Computed values

SnSiO4 (F-43m); SevenNet-0 (machine-learned potential); lowest optical phonon at the zone centre (negative if imaginary): -115.2 cm⁻¹
Sr2Ca2Sb2O (Imm2); SevenNet-0 (machine-learned potential); volume: 29 Å³ per atom
copper monoxide (P6_3mc); DFT-LDA; volume: 11 Å³ per atom [measured: CuO (C2/c): volume = 10.11 Å³/atom (diffraction)]
ReSSe (P6_3mc); LAK (remark: doubtful: it includes the strain energy of another functional's geometry); formation energy: -0.1 eV per atom
BaSnS2 (P2_1/c), uniaxially strained by +2% along [010]; GGA-PBEsol; volume: 28 Å³ per atom [measured: unstrained BaSnS2 (P21/c): volume = 28.57 Å³/atom (diffraction)]
IrCo3GeSi3 (R3), P = 2.5 GPa; GGA-PBE; lattice constant a: 6.419 Å; lattice constant c: 7.971 Å; density: 9.212 g/cm³; mean distance to the nearest neighbour: 2.356 Å; shortest distance from Si to its first shell of neighbours: 2.342 Å; longest distance from Si to its first shell of neighbours: 2.950 Å
MgZnO2 (C2/m); WC; computed band gap: 2.0 eV [measured: MgZnO2 (alloy, P63mc): band gap = 4.5 eV (film)]
PtGeSTe (R3m); GGA-PBEsol; formation energy: -0.1 eV per atom
GeBi2Sb2Te7 (P3m1), (0001) in-plane biaxial strain of -2.4%, no out-of-plane cell relaxation; rev-vdW-DF2; computed smallest direct gap: 0.241 eV
In2Ga2SSe3, atomically thin sheet, +2.4% in-plane biaxial strain; HSE06@PBE (remark: doubtful); ionization potential: 6.4 eV
Co2HfSi2 (I4/mmm), -0.8% (001) biaxial strain; MACE-MPA-0 (machine-learned potential); energy relative to the unstrained cell: 1.394 meV/atom; mean in-plane stress, positive in tension: -2.106 GPa
HfGeTe4 (Cmc21), -0.75% biaxial strain in the (010) plane; vdW-DF-cx (remark: doubtful: the gap is so narrow that the bands may be crossed or inverted); computed smallest direct gap: 0.210 eV
PbSn4Se5 (I4/mmm), +2.25% uniaxial strain along [100]; GGA-PBEsol (remark: doubtful: the k-mesh, or the interpolation on it, may be too coarse); mean distance to the nearest neighbour: 2.961 Å; shortest distance from Se to its first shell of neighbours: 2.944 Å
LuVAg (Fmm2); MACE-MPA-0 (machine-learned potential) (remark: doubtful: it relaxed to a cell whose proportions differ from the given one's by over 8%); bulk modulus: 73 GPa
Sb3B5N8 (P3m1); r2SCAN+SOC; density of states within about 0.4 eV of the Fermi level: 0.061 states/eV per atom
Sc2NAs (P3m1); r2SCAN meta-GGA; computed band gap: 1.3 eV
MgCoO2 (Pmn2_1); r2SCAN meta-GGA (remark: not the ground state); mean electron effective mass: 0.31 electron masses
La3LuO6 (P3m1); SevenNet-0 (machine-learned potential); volume: 16 Å³ per atom
cadmoselite (cadmium(II) selenide); PBE0; computed band gap: 1.9 eV [measured: band gap = 1.74 eV (α, 298 K)]
CaHfPt2 (Amm2); PET-OMAD-S (machine-learned potential); shear modulus (Hill average): 37.93 GPa; Young's modulus (Hill average): 102.1 GPa; Poisson's ratio (Hill average): 0.346; longitudinal speed of sound in a polycrystal: 3.523 km/s; transverse speed of sound in a polycrystal: 1.711 km/s; elastic Debye temperature: 212.6 K
Ge2SbGaTe5 (P3m1), (0001) in-plane biaxial strain of +1.6%, no out-of-plane cell relaxation; GGA-PBEsol; density of states within about 0.2 eV of the Fermi level: 0.278 states/eV per atom
NbCrSi (P-62m), uniaxially strained by +0.8% along [11-20]; PET-OMat-S (machine-learned potential); energy relative to the unstrained cell: 0.686 meV/atom; uniaxial stress, positive in tension: 1.972 GPa
cadmium monosulfide (P6_3mc), uniaxially strained by -0.75% along [0001]; GGA-PBEsol; computed smallest direct gap: 1.016 eV [measured: unstrained CdS (cubic, F-43m): band gap = 2.41 eV]
YAl3N4 (Pm-3m); rSCAN; hole mass (harmonic mean over directions): 0.424 m_e
Zr8Mo4CN3 (P-3m1), P = 4 GPa; r2SCAN meta-GGA; density of states within about 0.4 eV of the Fermi level: 0.881 states/eV per atom
W2Se3S, atomically thin sheet, +2% in-plane biaxial strain; GGA-PBEsol; energy relative to the unstrained cell: 11.14 meV/atom; mean in-plane stress, positive in tension: 2.960 N/m
MnGa4 (Im-3m), uniaxially strained by +1.5% along [111]; GGA-PBE; lattice constant a: 5.632 Å; density: 6.207 g/cm³; mean distance to the nearest neighbour: 2.437 Å; shortest distance from Mn to its first shell of neighbours: 2.429 Å; longest distance from Mn to its first shell of neighbours: 2.468 Å; mean transverse strain: -0.323 % [measured: unstrained MnGa4 (cubic PtHg4 type, Im-3m): a = 5.596 Å (300 K, powder X-ray diffraction)]
CuSrH3 (Pm-3m), on the lattice of CuBaH3; GGA-PBE; density of states within about 0.2 eV of the Fermi level: 0.060 states/eV per atom
Ga4AsP3 (P-43m), uniaxially strained by +2.4% along [110]; GGA-PBE; hole mass (harmonic mean over directions): 0.154 m_e; energy relative to the unstrained cell: 4.409 meV/atom; uniaxial stress, positive in tension: 2.797 GPa
Fe5Rh4Ni (P4/m); MACE-MPA-0 (machine-learned potential) (remark: without LO-TO splitting); highest zone-center phonon frequency: 234 cm⁻¹
PtNiGeSi (Pmn21); GGA-PBEsol; formation energy: -0.5 eV per atom
HfCo6Ge4Si2 (P-6m2), -2% (11-20) biaxial strain; r2SCAN meta-GGA; strain normal to the (11-20) plane: 1.359 %